Simulation summary

Ca2TiS2Se2 in I4/mmm, tetragonal (in the Ca2HfS2Se2 lattice) was studied in DFT-PBEsol, where its DOS within ~0.2 eV of EF equals 0.234 states/eV per atom.

Within MACE-MPA-0 (machine-learned potential), AuMgBi in P3m1, trigonal is found to have a c44 of 5.12 GPa, a Hill-averaged Poisson ratio of 0.416, an isotropic aggregate VP of 2.397 km/s, a transverse acoustic velocity vT in polycrystalline form of 0.908 km/s and a ΘD (elastic) of 106.1 K.

HgMg3S3Te in R3m was studied in DFT-PBEsol, where its computed Eg (direct) equals 0.184 eV.

CrRh2Ni9 in P4/mmm, tetragonal was studied in DFT (r2SCAN), where its transverse acoustic velocity vT in polycrystalline form equals 3.245 km/s and its ΘD (elastic) equals 478.7 K.

gallium orthovanadate in Cmmm, orthorhombic was studied in DFT-PBEsol, where its computed Eg (direct) equals 0.433 eV.

Mn2CoSi in F-43m, cubic was studied in PBEsol+SOC (remark: doubtful), where its DOS within ~0.2 eV of EF equals 0.820 states/eV per atom, its highest spin moment of any atom equals 2.907 μB and its magnitude of the largest atomic orbital magnetic moment equals 0.038 μB.

Within r2SCAN+rVV10, Cs2MnBr4 in I4/mmm (on the lattice of Cs2MnCl4) is found to have a highest spin moment of any atom of 4.523 μB.

Sc8Si2N2Se3S in C2/m, monoclinic was studied in DFT (r2SCAN), where its ⟨d⟩ from the Si site to its 6 NNs equals 2.573 Å.

Within HISS, IrAl8 in I4/mmm, tetragonal ((110)-plane biaxial strain: -2.25%) is found to have a computed band gap of 0.0 eV.

Within DFT-PBEsol, PuNi3 in Pm-3m is found to have a ρ of 12.93 g/cm³, a ⟨dNN⟩ of 2.672 Å, a cell parameter a of 3.779 Å and a ⟨d⟩ from the Ni site to its 12 NNs of 2.672 Å. Experimentally, PuNi3 (PuNi3 type, rhombohedral, R-3m) has a density of 11.8 g/cm³ (X-ray).

Within RPA@r2SCAN, TaCu5 in P-62m, hexagonal is found to have an E_form of 0.1 eV/atom.

La2PbI2 in R-3m was studied in r2SCAN+rVV10, where its conduction-band effective mass equals 0.37 m₀.

Ta6GaSi in P-6m2, hexagonal was studied in MS2, where its DOS within ~0.2 eV of EF equals 1.216 states/eV per atom.

Within hybrid DFT (HSE06), thulium oxysulfide in P-3m1, trigonal is found to have a highest spin moment of any atom of 1.957 μB.

Within DFT (r2SCAN), In5GeS4 in I4/m, tetragonal is found to have a DOS within ~0.2 eV of EF of 0.238 states/eV per atom.

W2Mo2SeTe7 in P3m1 (+1% uniaxial strain along [1-100]) was studied in GW (G0W0@r2SCAN), where its computed band gap equals 0.8 eV.

Within v2-sregTM, V2Sn3S3Se7 in P3m1 (on the lattice of V2Pt3S3Se7) is found to have a magnetic moment of 0.2 μB per atom.

Cu2MgSnS3Se in Cc was studied in hybrid DFT (HSE06) (remark: doubtful: it includes the strain energy of another functional's geometry), where its E_form equals -0.6 eV/atom.

Within AM05, Al3AsSb2 in Cm, monoclinic (in the Ga3AsSb2 lattice) is found to have a DOS within ~0.2 eV of EF of 0.388 states/eV per atom.

silver gallium diselenide in Fdd2, orthorhombic was studied in PET-OMat-S (machine-learned potential), where its atomic volume equals 26 Å³ per atom. Measurements on AgGaSe2 (I-42d) find a volume of 24.26 Å³/atom (diffraction).

Within DFT (r2SCAN), beryllium diphosphide in P21/c, monoclinic ((010)-plane biaxial strain: -0.5%) (remark: doubtful) is found to have a conduction-band effective mass of 0.44 m₀.

Within DFT-PBEsol, In3Ga2N4As in I-4m2 is found to have an atomic volume of 16 Å³ per atom.

Within hybrid DFT (HSE06), Pb3ZnS4 in R-3m is found to have a computed band gap of 0.7 eV.

Ta3W2Nb3 in Imm2, orthorhombic (P = 8 GPa) was studied in SCAN, where its computed band gap equals 0.0 eV.